BEEF-vdW run on body-centered cubic Ag₃PO₄, ε_biax = +2.25% in the (001) plane finished: volume = 14.8 Å³ per atom [measured: unstrained Ag3PO4 (P-43n): volume 13.68 Å³/atom (diffraction)]
r2SCAN meta-GGA run on InMg₆Ba₂ (P3̄m1, #164) finished: volume = 30.3 Å³ per atom
vdW-DF2 run on UO₂Br (Cmcm, #63) finished: volume = 22.5 Å³ per atom [measured: volume 20.63 Å³/atom (diffraction)]
DFT (PBEsol) run on Sn₂CuSb₃ (Cm, #8), ε_biax = -1% in the (001) plane finished: volume = 30.6 Å³ per atom
PET-OMat-S (machine-learned potential) run on Au3AgIn2 (P3m1) finished: volume = 20.3 Å³ per atom
DFT (PBEsol) run on OsSc₂LiO₆ (P2₁/c, #14) finished: volume = 10.4 Å³ per atom
r2SCAN+D4 run on C₈H₄N₂S₂ (P2₁/c, #14), at 1.5 GPa finished: volume = 10.6 Å³ per atom [measured: C8H4N2S2 (P21/c) at ambient pressure: volume 11.69 Å³/atom (153 K, diffraction)]
r2SCAN meta-GGA run on Ir₄FeMg₂Ge₃ (P4̄m2, #115) finished: volume = 16.8 Å³ per atom
r2SCAN meta-GGA run on NiAs-type ScTe finished: volume = 25.7 Å³ per atom
r2SCAN+D3(BJ) run on Bi3Se4 (R-3m), at 1.5 GPa finished: volume = 27.9 Å³ per atom [measured: Bi3Se4 (R-3m) at ambient pressure: volume 29.67 Å³/atom (diffraction)]
DFT (PBEsol) run on Rh₅CrV₂ (Imm2, #44) finished: volume = 13.0 Å³ per atom
HSE06 hybrid DFT run on A15 Mo₃Ge (Pm3̄n, #223) finished: volume = 14.8 Å³ per atom
rigid-ion Morse (force field) run on Zr₃GeO₈ (I4̄2m, #121), [001] axis strained uniaxially by +0.8% finished: volume = 11.1 Å³ per atom [measured: unstrained Zr3GeO8 (I-42m): volume 10.91 Å³/atom (diffraction)]
DFT (PBEsol) run on Zn₂IrSc₃ (I4/mmm, #139), I4/mmm-type order, 67% pairs of dissimilar atoms finished: volume = 17.3 Å³ per atom
rVV10 run on C2H9N4O4P (Cc) finished: volume = 9.0 Å³ per atom [measured: volume 9.31 Å³/atom (293 K, diffraction)]
DFT (PBEsol) run on ZnMg₂As₂ (Ibam, #72), [001] axis strained uniaxially by -3% finished: volume = 19.4 Å³ per atom
DFT (PBEsol) run on AlAgY (Pnma, #62) finished: volume = 20.8 Å³ per atom
MACE-MPA-0 (machine-learned potential) run on MgTlO6Br (P312) finished: volume = 12.2 Å³ per atom
r2SCAN+D3(BJ)-ATM run on C₁₄H₁₆Cl₂N₂O₆ (P1̄, #2), at 8 GPa finished: volume = 7.4 Å³ per atom [measured: C14H16Cl2N2O6 (P-1) at ambient pressure: volume 9.91 Å³/atom (180 K, diffraction)]
SevenNet-0 (machine-learned potential) run on NaClF (I4/mmm, #139) finished: volume = 18.6 Å³ per atom
r2SCAN+D3(BJ) run on SnV₂TiS₈ (P2/m, #10) finished: volume = 19.4 Å³ per atom
N12 run on B2 LaP finished: volume = 22.5 Å³ per atom [measured: LaP (Fm-3m): volume 27.18 Å³/atom (diffraction)]
MACE-MPA-0 (machine-learned potential) run on Sn₂GaFe₃ (P6/mmm, #191) (remark: not the ground state) finished: volume = 17.0 Å³ per atom
SCAN+rVV10 run on ordered GeTe₀.₅Se₀.₅ (P4/mmm, #123), [110] axis strained uniaxially by -1% finished: volume = 23.7 Å³ per atom
DFT (PBEsol) run on Ni₇Re (Fm3̄m, #225) finished: volume = 10.9 Å³ per atom
PET-OMat-S (machine-learned potential) run on Co₃NiHf₈ (P4/mmm, #123), ε_biax = +0.75% in the (001) plane finished: volume = 17.9 Å³ per atom
DFT (PBEsol) run on Co₂₁Mn₂B₆ (Fm3̄m, #225), ε_biax = +1.5% in the (001) plane finished: volume = 9.5 Å³ per atom
DFT (PBEsol) run on FeUSe₃ (Cmcm, #63) finished: volume = 18.3 Å³ per atom
PET-MAD-S 1.6 (machine-learned potential) run on Al₃Ga₂In₂As₇ (R3m, #160) finished: volume = 24.4 Å³ per atom
vdW-DF2 run on Cu3SbSe4 (I-42m) finished: volume = 25.9 Å³ per atom [measured: volume 22.59 Å³/atom (diffraction)]
DFT-LDA run on AuMo (Pm3̄m, #221) finished: volume = 16.0 Å³ per atom
DFT (PBEsol) run on Ti2Pt2In (P4/mbm) finished: volume = 16.7 Å³ per atom